Computed values

| formula | space group | system | functional | cell volume per atom [Å³/atom] | expt. |
|---|---|---|---|---|---|
| TaSi | Cmmm | - | PW91 | 16 | - |
| Sn2Si4C3Ge3 | P3m1 | - | PET-OMAD-S (machine-learned potential) | 17 | - |
| Mn3Co3Sn2 | Amm2 | (001) plane strained biaxially by -1% | CHGNet 0.3.0 (machine-learned potential) | 14 | - |
| Mg14CuCoO16 | P4/mmm | (001) plane strained biaxially by -1.5% | PET-OMat-S (machine-learned potential) | 10 | - |
| silica (SiO2) | P6_222 | (0001) plane strained biaxially by +3% | DFT-PBEsol | 14 | unstrained SiO2 (P6222): volume = 13.23 Å³/atom (diffraction) |
| spinel zinc indate | Fd-3m | - | SevenNet-0 (machine-learned potential) | 13 | - |
| MnTiO3 | R3c | -1.5% biaxial strain in the (0001) plane | rigid-ion Morse (force field) | 11 | unstrained MnTiO3 (R-3): volume = 10.89 Å³/atom (diffraction) |
| Ag4Bi | Ccce | - | PET-MAD-S 1.6 (machine-learned potential) | 21 | - |